DFT results

At the GFN1-xTB (tight binding) level, Ge5Si3 (P3m1) (-3.6% uniaxial strain along [0001]) shows an atomic volume of 22.9 Å³/atom.

According to PBE+D3(BJ), Sb2Se3 (Pnma, #62) has an atomic volume of 26.4 Å³/atom. As measured, it has a volume of 26.92 Å³/atom (diffraction).

According to MACE-MPA-0 (machine-learned potential), HfTa3C4 (Pm-3m, #221) has an atomic volume of 11.5 Å³/atom.

At the DFT (r2SCAN) level, La2NiSiS6 (P4/mmm, #123) (under an applied pressure of 5 GPa) shows an atomic volume of 18.4 Å³/atom.

According to revPBE, MgSnSSe (R3m, #160) has an atomic volume of 23.7 Å³/atom.

According to r²SCAN+rVV10, TiSi2O6 (C2) has an atomic volume of 13.7 Å³/atom.

At the SevenNet-l3i5 (machine-learned potential) level, TiIrSi (Pnma, #62) shows an atomic volume of 14.7 Å³/atom.

According to GFN1-xTB (tight binding), SiGe (Cm) (-0.8% uniaxial strain along [010]) has an atomic volume of 23.0 Å³/atom.

At the DFT (r2SCAN) level, GaAl4P4As (R3m, #160) (under an applied pressure of 2 GPa) shows an atomic volume of 20.5 Å³/atom.

According to PET-OMAD-S (machine-learned potential), SrCaPI (Pmm2, #25) has an atomic volume of 41.3 Å³/atom.

According to DFT (PBEsol), Pt2Ru2GeSi3 (Pm, #6) has an atomic volume of 14.4 Å³/atom.

At the DFT (PBEsol) level, Ti2Ru2CN (I-4m2) shows an atomic volume of 11.4 Å³/atom.